Simulation summary

Al₅NiTb₃ in No. 189 / r²SCAN / formation energy -0.5 eV atom⁻¹
AcNaF₄ in No. 143 / r2SCAN0 / calculated band gap 10.2 eV
SnRaCl₆ in No. 166 / r2SCAN+rVV10 / average volume per atom 28 Å^3/atom
VPO4 in P3121 / r2SCAN+U / average volume per atom 14 Å^3/atom; vs measured: VPO4 (Cmcm): volume = 10.65 Å³/atom (diffraction)
AuRhMg₂ in No. 225 / r²SCAN / magnetic moment 0.0 μ_B/atom
In2ZrBr6 in Fm-3m / r2SCAN+rVV10 / average volume per atom 32 Å^3/atom
BiCaNa in No. 216 / r²SCAN / average volume per atom 35 Å^3/atom
GaAu₃Mn₅ in No. 5 / r²SCAN / formation energy -0.3 eV atom⁻¹